| Crystal | Space group | Case | Functional | Remark | Result | experiment |
|---|---|---|---|---|---|---|
| LaRbSe2 | R-3m | at the lattice parameters of RbLaS2 | r²SCAN | - | me* 0.55 m_e | - |
| ZnV5C2 | Immm | - | r²SCAN | - | theoretical band gap 0.00 eV | - |
| SnNiAg2S4 | I-4 | - | PBEsol+DMFT | - | theoretical band gap 0.00 eV | - |
| Na2Ba2UO2S4 | P-1 | +1.2% uniaxial strain along [001] | r²SCAN | - | mh* (harmonic average over directions) 1.708 m_e | - |
| TiRuRhAl | F-43m | -1.2% biaxial strain in the (110) plane | HSE | doubtful | theoretical minimum direct energy gap 0.462 eV | - |
| H2CdF4 | C2/m | at the lattice parameters of H2HgF4 | SCAN0 | - | theoretical band gap 7.34 eV | - |
| GaSCl | Amm2 | +1.5% biaxial strain in (001), no Poisson relaxation | r2SCAN+D4 | - | mh* (harmonic average over directions) 1.765 m_e; strain-induced change in total energy 2.351 meV atom⁻¹; average in-plane stress (tensile positive) 1.136 GPa | - |
| RhFeZr2 | Fm-3m | - | GGA-PBEsol | - | ΔHf -0.48 eV atom⁻¹ | - |
| CS2 | P42/mnm | biaxially strained by +0.75% in the (001) plane | vdW-DF | doubtful | me* 1.71 m_e | - |
| PbGe4O9 | C2 | +2.4% [100] uniaxial strain | OFR2 | doubtful | me* 1.41 m_e | - |
| Pb4Pd3 | R-3m | - | PET-MAD-S 1.6 (machine-learned potential) | - | lowest zone-centre optic mode frequency (negative when imaginary) 48.61 cm⁻¹ | - |
| AlRh2Pt3 | Cmmm | at the lattice parameters of Pt3Cu2Al | HISS | - | theoretical band gap 0.00 eV | - |
| CF5NS2 | P-1 | under an applied pressure of 1.5 GPa | sX-LDA | - | theoretical band gap 4.31 eV | - |
| Pt6Rh2CoSc3 | C2/m | biaxially strained by -2.4% in the (001) plane | GGA-PBEsol | - | DOS within ~0.4 eV of EF 0.829 states/eV per atom; spin polarisation of the electronic states near the Fermi level -15.53 %; highest spin magnetic moment among all atomic sites 1.319 Bohr magnetons; strain-induced change in total energy 26.65 meV atom⁻¹; average in-plane stress (tensile positive) -12.63 GPa | - |
| NiCN2 | Cmcm | - | HSEsol | - | theoretical band gap 2.99 eV | - |
| ZnGaF5 | Immm | - | PET-MAD-S 1.6+D3(BJ) (machine-learned potential) | - | volume 12.3 Å³/atom | - |
| RhMnO4 | P21 | - | HSE06+D3(BJ) | doubtful | highest spin magnetic moment among all atomic sites 3.138 Bohr magnetons | - |
| GeSnS2Se2 | Cm | - | r2SCAN+D3(BJ) | - | average nearest-neighbor distance at the 6-coordinate Ge site 2.513 Å | - |
| C2H4N2O2 | P21/c | at 6 GPa | HSE06+D3 | - | volume 7.3 Å³/atom | C2H4N2O2 (P21/c) at ambient pressure: volume = 8.97 Å³/atom (100 K, diffraction) |
| CaCu3O4 | Cmmm | - | HSE | doubtful | highest spin magnetic moment among all atomic sites 0.651 Bohr magnetons | - |
| CuCs2BrCl6 | I4/mmm | +3% [001]/[100] shear strain | r²SCAN | - | strain-induced change in total energy 0.373 meV atom⁻¹; stress in shear 0.133 GPa | - |
| C4HN5 | P21/c | biaxially strained by +2.4% in the (010) plane | PET-MAD-S 1.6+D3(BJ) (machine-learned potential) | - | volume 12.9 Å³/atom | unstrained C4HN5 (P21/c): volume = 12.72 Å³/atom (200 K, diffraction) |
| Al4CuMnSc2 | Amm2 | - | DFT-LDA | - | net spin moment 0.20 Bohr magnetons per atom | - |
| CrMn2Si | I4/mmm | - | DFT-LDA | doubtful | net spin moment 0.23 Bohr magnetons per atom | - |